Calculated properties

Formula	Symmetry	Method	Volume [Å³ per atom]	measured
Cs24Sn7P2Te23	P1	HSEsol	45	-
RaTaO3	Pm-3m	r2SCAN	14	-
ZnBeAlPN4	P2_1/c	r2SCAN	10	-
BiCdO2I	Cmcm	r2SCAN	21	-
ZrSi	Immm	r2SCAN	18	ZrSi (Cmcm): volume 17.49 Å³/atom (diffraction)
HgZn3Se4	P-43m	r2SCAN+rVV10	24	-
Cd3TeSe2	P3m1	r2SCAN+rVV10	30	-
MnPt	Pnma	r2SCAN	15	MnPt (P4/mmm): volume 14.66 Å³/atom (diffraction)
Ba2ZnTaO6	Fm-3m	r2SCAN	14	-
HfBeGe	P63/mmc	r2SCAN	15	-
Ca2TaN3	Cmc2_1	r2SCAN	16	-
Rb2AsP2	Fmmm	r2SCAN+rVV10	32	-